Simulation summary

crystal & space group & case & functional & remark & result & expt. \\
\hline
BaO9Te4 & C2/c, #15 & - & r2SCANh & of the electrons alone, at long wavelengths & optical refractive index 1.97; optical birefringence 0.179 & - \\
antifluorite Na2S & - & - & optB86b-vdW & - & calculated band gap Eg 2.50 eV & - \\
Hf2Au & I4/mmm & - & r2SCAN-L & - & E_form -0.40 eV per atom & - \\
phenacite-type GeO4Zn2 & - & using the r²SCAN-relaxed structure & G0W0 from PBE & - & calculated direct band gap 4.57 eV & band gap = 4.4 eV (powder, diffuse reflectance) \\
LiMgO4V & Cmcm, #63 & - & DFT-r2SCAN & - & electronic contribution to the dielectric constant 3.41 & - \\
alpha-Mg & - & - & revTPSS & the same as without the splitting, since it has no polar mode & maximum Gamma-point phonon wavenumber with the LO-TO correction 252 cm^-1 & - \\
layered perovskite O4RuSr2 & - & - & DFT-HSE06 & - & bulk elastic modulus 145 GPa & - \\
CrB-type BNb & Cmcm, #63 & - & LAK & - & volume per atom 11.7 Å³ per atom & volume = 11.39 Å³/atom (diffraction) \\
rutile-type F2Ni & - & - & revTPSS & in its own antiferromagnetic order & net magnetization 0.00 μ_B/atom & - \\
chalcopyrite-type P2SnZn & - & - & OFR2 & - & c33 110 GPa; c44 54.0 GPa; c66 53.9 GPa & - \\
As3Sn4 & R-3m, #166 & - & RPBE & the same as without the splitting, since it is a metal in RPBE & maximum Gamma-point phonon wavenumber with the LO-TO correction 159 cm^-1 & - \\
tetragonal ClLaO & P4/nmm, #129 & - & rev-vdW-DF2 & - & calculated band gap Eg 3.95 eV & - \\